Crystal	Symmetry	Case	experimental value	Theory	Remark	Result
GaAl$_2$In$_3$N$_3$As$_3$	Cm	-	-	PET-MAD-S 1.6 (machine-learned potential)	-	lowest optical phonon frequency at Γ (imaginary shown as negative) 80.09 cm⁻¹
Zn$_3$MgO$_4$	Cm	(001) biaxial strain, ε = +4.5%	-	PW91	-	average volume per atom 12.8 Å3/atom
Ti$_4$Si$_3$Ge	P2/m	-	-	PBE	-	shortest bond length from Ge to its first coordination sphere 2.673 angstrom; largest Ge–ligand distance in the first coordination shell 3.033 angstrom
trigonal GST	-	[0001], [1-100] shear strain component = +1.2%	unstrained Ge2Sb2Te5 (hexagonal, P-3m1): optical gap = 0.5 eV	HSE06@PBE	-	calculated lowest direct band-gap energy E$_{dir}$ 0.492 eV
CdZnS2	R3m	-	-	MACE-MPA-0 (machine-learned potential)	-	relative energy vs. P-4m2 ordering 14.77 meV atom⁻¹
PdPt$_3$Ge$_2$Si$_2$	Pm	-	-	PET-OMat-S (machine-learned potential)	-	compression modulus 152 GPa
ZrHfCa$_2$O$_6$	Fm-3m	P = 3 GPa	-	MACE-MPA-0 (machine-learned potential)	-	average volume per atom 13.9 Å3/atom
Fe$_3$YBa$_2$O$_8$	P4/mmm	-	ordered moment = 3.8 μB (for Fe, 10 K, neutron diffraction)	r²SCAN	-	largest single-site spin moment (m$_{max}$) 3.930 μB
TiIn	P4/mmm	-0.75% uniaxial strain along [100]	-	SevenNet-0 (machine-learned potential)	-	ΔE vs. the undeformed cell 0.069 meV atom⁻¹; uniaxial stress (+ tensile, − compressive) -0.150 GPa
Al$_2$GaInO$_6$	R3	under uniaxial strain of +2.4% in the [0001] direction	-	PBE	-	calculated energy gap 3.03 eV
GaIn$_3$Se$_4$	I-42m	same cell size and shape as In$_3$GaTe$_4$	-	PET-MAD-S 1.6 (machine-learned potential)	without LO-TO splitting	highest Γ-point phonon frequency 233 cm⁻¹
Sc$_2$MgSiO$_6$	P-6m2	-	-	MACE-MPA-0+D3(BJ) (machine-learned potential)	-	VRH shear modulus G 47.74 GPa; VRH Young's modulus 131.2 GPa; C11 218.7 GPa; C12 189.0 GPa; C13 122.2 GPa; C33 267.0 GPa
CoNiCuAl	P4mm	-	-	PBEsol	-	calculated energy gap 0.00 eV
MnNa$_2$N$_2$	P-3m1	-	-	PBEsol	-	average volume per atom 13.4 Å3/atom
SnSi$_2$O$_6$	C222	-	-	LDA	-	average volume per atom 15.6 Å3/atom
ReCrPb$_2$O$_6$	Fm-3m	-	-	PBE	doubtful	magnetic moment per atom 0.10 μ_B/atom
MnHfSr$_2$O$_6$	P4/mmm	under uniaxial strain of +1.5% in the [100] direction	-	PBE	not the ground state	magnetic moment per atom 0.30 μ_B/atom
argutite (germanium dioxide)	-	P = 15 GPa	GeO2 (P42/mnm) at ambient pressure: static permittivity = 14.5 (single crystal, in the basal plane, infrared reflectance)	PBEsol	-	static ε$_r$ 12.2
Pd$_4$Sr$_2$As$_2$SbP	P4mm	(100) in-plane biaxial strain of +2.4%, no out-of-plane cell relaxation	-	PBEsol	-	density of electronic states g(E) within roughly 0.2 eV on either side of the Fermi level 0.473 states/eV per atom; ΔE vs. the undeformed cell 14.12 meV atom⁻¹; direction-averaged in-plane stress σ$_{ip}$ (positive for tension) 4.293 GPa
Ti2SiGeO8	Imm2	on the lattice of Sn2SiGeO8	-	PBEsol	-	directional harmonic mean hole mass ⟨1/m$_h$*⟩⁻¹ 1.781 m_e
SnCdO$_2$	P4mm	-	-	LDA	-	average volume per atom 16.1 Å3/atom
Zn$_3$MgS$_4$	R-3m	-	Zn0.75Mg0.25S (alloy, P63mc): band gap = 3.95 eV (film, 300 K, optical transmission)	PBEsol+U	-	calculated lowest direct band-gap energy E$_{dir}$ 0.689 eV
ZnCoRuSi	F-43m	P = 6 GPa	-	r²SCAN	-	DOS at E$_F$ 0.902 states/eV per atom; mean carrier speed at the Fermi energy 4.093 10⁵ m/s; spin polarization P close to the Fermi level -48.60 %; largest single-site spin moment (m$_{max}$) 1.577 μB
yttrium niobate	Cmmm	P = 1.5 GPa	YNbO4 (C2/c) at ambient pressure: volume = 12.22 Å³/atom (diffraction)	PET-MAD-S 1.6 (machine-learned potential)	-	average volume per atom 13.1 Å3/atom
Mg$_4$I$_5$Br$_3$	-	two-dimensional structure, ε$_{biax}$ = +3% in plane	-	HSE06@PBE	-	calculated energy gap 4.73 eV
La2ZnTi3O10	I-4m2	+0.5% biaxial strain in the (001) plane	-	PBE	-	strain along the (001) plane normal -0.735 %
wurtzite MgTe	P63mc	+2% uniaxial strain along [1-100]	unstrained MgTe (β, wurtzite, P63mc): band gap = 3.49 eV (direct)	HSE06@PBE	-	calculated energy gap 3.21 eV
Al$_4$Ni$_3$Pt	Cmmm	-	-	PBEsol	-	density of electronic states g(E) within roughly 0.2 eV on either side of the Fermi level 0.398 states/eV per atom
Al$_2$GaScO$_6$	R3	-	-	MACE-MPA-0+D3(BJ) (machine-learned potential)	-	compression modulus 208 GPa
Ca4SnPbO8	P2/m	-3% biaxial strain in the (100) plane	-	PET-OMAD-S (machine-learned potential)	-	ΔE vs. the undeformed cell 18.46 meV atom⁻¹; direction-averaged in-plane stress σ$_{ip}$ (positive for tension) -7.751 GPa
Mo$_2$Se$_3$Te	P3m1	-	-	PBE+D3(BJ)	-	average volume per atom 20.8 Å3/atom
Sn$_3$Si$_5$	Cmm2	under uniaxial strain of -2% in the [100] direction	-	PBEsol	-	ΔE vs. the undeformed cell 3.089 meV atom⁻¹; uniaxial stress (+ tensile, − compressive) -1.888 GPa